DFT-PBEsol gives GaO in Immm, no. 71 ((001) in-plane biaxial strain of +1.5%) a V/N of 13.7 Å³ per atom.
DFT-PBEsol gives wurtzite CdTe a V/N of 34.3 Å³ per atom. In the lab, CdTe (F-43m) shows a volume of 34.01 Å³/atom (diffraction).
CHGNet 0.3.0 (machine-learned potential) gives CsH4K3 in I4/mmm, no. 139 (at 1.5 GPa) a V/N of 23.3 Å³ per atom.
DFT-HSE06 predicts that Ba6CaSr2Zn3 in Cmm2, no. 35 has a V/N of 47.1 Å³ per atom.
SevenNet-l3i5 (machine-learned potential) predicts that Ge6Si3Sn7 in Pm, no. 6 has a V/N of 27.6 Å³ per atom.
r²SCAN+rVV10 predicts that LaLuO8V2 in I-4m2, no. 119 has a V/N of 13.8 Å³ per atom.
DFT-PBEsol gives RhSn2 in I4/mcm, no. 140 ((001) in-plane biaxial strain of +2%) a V/N of 19.9 Å³ per atom. Experiment gives unstrained RhSn2 (I4/mcm) a volume of 19.37 Å³/atom (diffraction).
DFT-r2SCAN gives Nb2Mn in I4/mcm a V/N of 16.4 Å³ per atom.
r²SCAN+rVV10 predicts that Sr2AlNbO6 in P4/mmm has a V/N of 11.9 Å³ per atom.
r²SCAN+rVV10 predicts that CdSn2I3Br3 in Cm has a V/N of 35.8 Å³ per atom.
DFT-HSE06 predicts that I6SnZr in R-3, no. 148 has a V/N of 41.6 Å³ per atom.
PET-MAD-S 1.6 (machine-learned potential) predicts that In2AlP2As in P3m1 (-1.5% biaxial strain in the (0001) plane) has a V/N of 24.2 Å³ per atom.